## GeZrO$_{3}$ (Pnma)
MACE-MPA-0 (machine-learned potential) results
bulk modulus: 132 GPa

## Mg$_{2}$CuO$_{3}$ (P$\bar{3}$m1)
DFT-LDA results
density of states within about 0.2 eV of the Fermi level: 0.654 states/eV per atom
spin polarisation near the Fermi level: -99.72 %
largest spin moment on one atom: 0.578 μB

## Al$_{4}$PAs$_{2}$Sb (Pmm2)
HSE06@PBE results
theoretical band gap: 1.56 eV

## LaAgSeTe (P2$_{1}$/c)
PBEsol+D3(BJ) results
mean electron effective mass: 0.24 m_e

## Sr$_{2}$CaMoO$_{6}$ (Fm$\bar{3}$m)
GW (G₀W₀@PBE) results
theoretical band gap: 3.44 eV
experimental value: Sr2CaMoO6 (P21/c): optical gap 2.7 eV (at room temperature, from the onset of optical absorption)

## PtNi$_{6}$CuAl$_{8}$ (Pmmm)
r2SCAN meta-GGA results
density of states within about 0.4 eV of the Fermi level: 0.334 states/eV per atom

## Ga$_{3}$PO$_{7}$ (R3m), +1% biaxial strain in the (0001) plane
HSE06@PBE results
theoretical band gap: 4.73 eV

## LaAuIn (P$\bar{6}$2m)
r2SCAN meta-GGA results
volume: 25.4 Å³/atom
experimental value: volume 24.79 Å³/atom (diffraction)

## PtSSe, ultrathin sheet
DFT (PBE) results
theoretical band gap: 1.54 eV

## In$_{2}$Ga$_{3}$AlP$_{6}$ (Cm)
PET-MAD-S 1.6 (machine-learned potential) results
formation energy: -0.48 eV/atom

## MgMnO$_{2}$ (R$\bar{3}$m)
LDA+U results
remark: not the ground state
net magnetic moment: 1.25 μB/atom

## CdNi$_{2}$Zn$_{7}$O$_{10}$ (P3m1)
PBE+U results
lattice constant a: 3.306 Å
lattice constant c: 26.73 Å

## zirconium(IV) sulfide (ZrS$_{2}$), ultrathin sheet, +1.5% uniaxial strain along a shortest lattice vector
DFT-LDA results
remark: without LO-TO splitting
highest zone-center phonon frequency: 341 cm-1

## HfZrNbN$_{3}$ (P2$_{1}$/m)
DFT-LDA results
remark: doubtful: it includes the strain energy of another functional's geometry
formation energy: -1.92 eV/atom

## Zn$_{2}$SnSe$_{2}$Te (I4/mmm)
DFT-LDA results
density: 6.616 g/cm³
mean distance to the nearest neighbour: 2.587 Å
lattice constant a: 4.071 Å
lattice constant c: 16.21 Å
mean distance from the Zn site to its 6 nearest neighbours: 2.801 Å

## MnPdGe (P$\bar{6}$2m), no spin
WC results
remark: doubtful: it includes the strain energy of another functional's geometry
energy relative to the ferromagnetic start: 1233 meV per Mn atom

## CrRu$_{4}$NbN$_{6}$ (P$\bar{3}$m1)
DFT (PBEsol) results
volume: 9.5 Å³/atom

## Si4C3Ge (Cm)
DFT (PBE) results
formation energy: 0.56 eV/atom

## ZnHgI4 (P-4m2), +2.4% biaxial strain in the (001) plane, other dimensions held
SCAN results
theoretical smallest direct gap: 1.771 eV

## BaSnO2S (P4/mmm)
MACE-MPA-0 (machine-learned potential) results
formation energy: -1.71 eV/atom

## W$_{2}$MoSi$_{6}$ (C222), +3% uniaxial strain along [100]
DFT (PBEsol) results
longest distance from Mo to its first shell of neighbours: 2.690 Å
mean transverse strain: -0.534 %

## La$_{3}$Ir$_{4}$Fe$_{4}$B$_{6}$ (Fmm2)
r2SCAN meta-GGA results
net magnetic moment: 0.18 μB/atom

## LaPd$_{5}$ (P6/mmm)
r2SCAN meta-GGA results
density: 10.06 g/cm³
mean distance to the nearest neighbour: 2.757 Å
lattice constant a: 5.348 Å
lattice constant c: 4.474 Å
mean distance from the Pd site to its first shell of neighbours: 2.703 Å
experimental value: a = 5.3, c = 4.431 Å (diffraction)

## PdCu$_{3}$As$_{2}$ (P$\bar{4}$m2)
MACE-MPA-0 (machine-learned potential) results
elastic constant C44: 6.09 GPa

## AuInSTe (R3m), at 4.5 GPa
DFT (PBE) results
remark: doubtful: the average over energy may be far from the value at the Fermi level itself, and can even change the other way
density of states within about 0.2 eV of the Fermi level: 0.078 states/eV per atom

## B2 rhodium aluminide (Pm$\bar{3}$m), at 2.5 GPa
r2SCAN meta-GGA results
volume: 13.2 Å³/atom

## CsCl-type LaZn (Pm-3m)
PET-MAD-S 1.6 (machine-learned potential) results
longitudinal speed of sound in a polycrystal: 3.119 km/s
transverse speed of sound in a polycrystal: 1.518 km/s
elastic Debye temperature: 170.9 K

## Sn$_{3}$Se$_{2}$Te (I4/mmm), +1% biaxial strain in the (100) plane
PET-MAD-S 1.6 (machine-learned potential) results
energy relative to the unstrained cell: 1.413 meV/atom
mean in-plane stress, positive in tension: 0.782 GPa

## Ge2Au2Te5 (P-3m1)
r2SCAN+rVV10 results
formation energy: -0.02 eV/atom

## FeCo7 (P4/mmm), -0.5% uniaxial strain along [100]
DFT (PBE) results
net magnetic moment: 1.73 μB/atom

## ErAgSn (F$\bar{4}$3m)
SevenNet-0 (machine-learned potential) results
lowest optical phonon at the zone centre (negative if imaginary): 110.9 cm⁻¹

## VSSe, ultrathin sheet, +1% biaxial strain in its plane
BLYP results
remark: doubtful
electron affinity: 5.46 eV